First-principles data

When BaO<sub>6</sub>SrZr<sub>2</sub> (No. 123) is calculated with MACE-MPA-0+D3(BJ) (machine-learned potential), the volume is 14.9 Å³ per atom.
When GeSeSnTe (No. 8) (m/n superlattice, m = 2, n = 2) is calculated with PET-MAD-S 1.6 (machine-learned potential), the volume is 28.4 Å³ per atom.
We ran DFT (PBE) on HfN<sub>2</sub>Ti<sub>2</sub>Zr (No. 6) (m/n superlattice, m = 1, n = 1) and found that its volume is 14.2 Å³ per atom.
In experiments on SnTa3 (Pm-3n), the volume is 18.36 Å³/atom (diffraction). We ran DFT (LDA) on SnTa<sub>3</sub> (No. 223) and found that its volume is 17.9 Å³ per atom.
We ran DFT (r2SCAN) on Cd<sub>4</sub>PdPtZn<sub>2</sub> (No. 25) (m/n superlattice, m = 2, n = 2) and found that its volume is 17.2 Å³ per atom.
When CNTa<sub>2</sub> (No. 187) (m/n superlattice, m = 4, n = 4) is calculated with MACE-MPA-0 (machine-learned potential), the volume is 11.2 Å³ per atom.
We ran DFT (PBE) on ZrCrN2 (P4/mmm) and found that its volume is 10.9 Å³ per atom.
Measurements on O3PbZr (Pbam) find a volume of 14.25 Å³/atom (300 K, diffraction). We ran SevenNet-l3i5+D3(BJ) (machine-learned potential) on O<sub>3</sub>PbZr (No. 99) and found that its volume is 14.9 Å³ per atom.
Experimentally, ZnCO3 (R-3c) has a volume of 9.39 Å³/atom (diffraction). We ran DFT (PBEsol) on smithsonite (ZnCO3) (R-3c) and found that its volume is 9.3 Å³ per atom.
We ran vdW-DF-C09 on BiLi<sub>2</sub>S<sub>4</sub>Sb (No. 123) (m/n superlattice, m = 1, n = 1) and found that its volume is 21.0 Å³ per atom.
Experimentally, Pt (Fm-3m) has a volume of 15.08 Å³/atom (diffraction). When Pt (No. 139) is calculated with MACE-MPA-0 (machine-learned potential), the volume is 15.9 Å³ per atom.
As measured, Ir2Y (Fd-3m) has a volume of 17.75 Å³/atom (diffraction). When C15 Ir<sub>2</sub>Y (No. 227) is calculated with DFT (PBEsol), the volume is 17.5 Å³ per atom.